First-principles data

## ZnCN₂ [No. 122], start: r²SCAN
G0W0@r²SCAN results
minimum direct G0W0 band gap (r2SCAN starting point): 6.06 eV
energy difference between the lowest direct and fundamental quasiparticle gaps (G₀W₀, r²SCAN starting point): 0.43 eV

## BeMgSe₂ [No. 122], start: r²SCAN
G0W0@r²SCAN results
minimum direct G0W0 band gap (r2SCAN starting point): 4.54 eV
energy difference between the lowest direct and fundamental quasiparticle gaps (G₀W₀, r²SCAN starting point): 0.00 eV

## Nb₂CaO₄ [No. 57], start: r²SCAN
G0W0@r²SCAN results
minimum direct G0W0 band gap (r2SCAN starting point): 2.38 eV
energy difference between the lowest direct and fundamental quasiparticle gaps (G₀W₀, r²SCAN starting point): 0.28 eV

## SnCa₃Se₄ [No. 47], start: r²SCAN
G0W0@r²SCAN results
minimum direct G0W0 band gap (r2SCAN starting point): 2.20 eV
energy difference between the lowest direct and fundamental quasiparticle gaps (G₀W₀, r²SCAN starting point): 0.29 eV

## ordered ZnSn₀.₅Ge₀.₅N₂ [No. 31], start: r²SCAN
G0W0@r²SCAN results
minimum direct G0W0 band gap (r2SCAN starting point): 2.05 eV
energy difference between the lowest direct and fundamental quasiparticle gaps (G₀W₀, r²SCAN starting point): 0.00 eV

## Al₂BaTe₄ [No. 125], start: r²SCAN
G0W0@r²SCAN results
minimum direct G0W0 band gap (r2SCAN starting point): 2.97 eV
energy difference between the lowest direct and fundamental quasiparticle gaps (G₀W₀, r²SCAN starting point): 0.00 eV

## RuBiSe [No. 14], start: r²SCAN
G0W0@r²SCAN results
minimum direct G0W0 band gap (r2SCAN starting point): 0.84 eV
energy difference between the lowest direct and fundamental quasiparticle gaps (G₀W₀, r²SCAN starting point): 0.18 eV

## PdNdNaO₃ [No. 12]
G0W0@r²SCAN results
remark: 4f levels left out
minimum direct G0W0 band gap (r2SCAN starting point): 2.55 eV
energy difference between the lowest direct and fundamental quasiparticle gaps (G₀W₀, r²SCAN starting point): 0.26 eV

## AlZnAsSe [No. 160], start: r²SCAN
G0W0@r²SCAN results
minimum direct G0W0 band gap (r2SCAN starting point): 2.76 eV
energy difference between the lowest direct and fundamental quasiparticle gaps (G₀W₀, r²SCAN starting point): 0.00 eV

## CoNbO4 [C2/m], start: r²SCAN
G0W0@r²SCAN results
minimum direct G0W0 band gap (r2SCAN starting point): 1.82 eV
energy difference between the lowest direct and fundamental quasiparticle gaps (G₀W₀, r²SCAN starting point): 0.00 eV

## ZrGeO4 [I41/a], start: r²SCAN
G0W0@r²SCAN results
minimum direct G0W0 band gap (r2SCAN starting point): 6.52 eV
energy difference between the lowest direct and fundamental quasiparticle gaps (G₀W₀, r²SCAN starting point): 0.14 eV

## GaZnON [No. 29], start: r²SCAN
G0W0@r²SCAN results
minimum direct G0W0 band gap (r2SCAN starting point): 3.00 eV
energy difference between the lowest direct and fundamental quasiparticle gaps (G₀W₀, r²SCAN starting point): 0.00 eV

## zincospiroffite (Zn₂Te₃O₈), start: r²SCAN
G0W0@r²SCAN results
minimum direct G0W0 band gap (r2SCAN starting point): 5.50 eV
energy difference between the lowest direct and fundamental quasiparticle gaps (G₀W₀, r²SCAN starting point): 0.01 eV

## MgZn3O4 [Cm], start: r²SCAN
G0W0@r²SCAN results
minimum direct G0W0 band gap (r2SCAN starting point): 3.69 eV
energy difference between the lowest direct and fundamental quasiparticle gaps (G₀W₀, r²SCAN starting point): 0.00 eV
observed: Mg0.25Zn0.75O (alloy, wurtzite, P63mc): band gap = 3.8 eV (film, 300 K, optical absorption)

## HfCl₄ [No. 13], start: r²SCAN
G0W0@r²SCAN results
minimum direct G0W0 band gap (r2SCAN starting point): 7.00 eV
energy difference between the lowest direct and fundamental quasiparticle gaps (G₀W₀, r²SCAN starting point): 0.03 eV

## ZrOS [No. 198], start: r²SCAN
G0W0@r²SCAN results
minimum direct G0W0 band gap (r2SCAN starting point): 4.51 eV
energy difference between the lowest direct and fundamental quasiparticle gaps (G₀W₀, r²SCAN starting point): 0.69 eV